{"compound": "TeI", "system": "nanosheet, under an in-plane biaxial strain of -1.5%", "method": "DFT (PBEsol)", "computed band gap Eg [eV]": 0.76}
{"compound": "ordered Zr0.75Ti0.25O2", "space_group": "I-42m", "method": "DFT (PBEsol)", "cell parameter a [angstrom]": 5.025, "c lattice constant [angstrom]": 10.38, "density [g/cc]": 5.694, "nearest-neighbor distance averaged over all atoms [angstrom]": 1.980, "min. O–1NN distance [angstrom]": 1.854, "longest center-to-vertex distance in the O coordination polyhedron [angstrom]": 2.191}
{"compound": "RhAl2Ni", "space_group": "P3m1", "method": "PET-OMat-S (machine-learned potential)", "second-order elastic constant C44 [GPa]": 58.77, "ν (Hill average)": 0.303, "isotropic aggregate VP [km s⁻¹]": 5.919, "aggregate shear-wave velocity VS [km s⁻¹]": 3.148, "Debye temperature from elastic constants [K]": 436.1}
{"compound": "Sn2SO3", "space_group": "R-3m", "method": "MACE-MPA-0 (machine-learned potential)", "lowest optical phonon frequency at Γ (imaginary shown as negative) [cm-1]": 50.09}
{"compound": "GaB3N2As2", "space_group": "Amm2", "system": "using the GaB3N2P2 cell parameters", "method": "DFT-LDA", "computed band gap Eg [eV]": 0.00}
{"compound": "wurtzite ZnSe", "space_group": "P63mc", "method": "PBE+D3(BJ)", "average volume per atom [Å³/atom]": 22.6, "experiment": "volume = 22.39 Å³/atom (diffraction)"}
{"compound": "GeCO4", "space_group": "F-43m", "method": "PBE0", "computed lowest direct bandgap [eV]": 6.220}
{"compound": "ordered Si0.5Sn0.5", "space_group": "P63/mmc", "method": "SevenNet-0 (machine-learned potential)", "remark": "doubtful: it relaxed to a cell whose proportions differ from the given one's by over 8%", "relative total energy (Cm phase taken as zero) [meV atom⁻¹]": 227.6}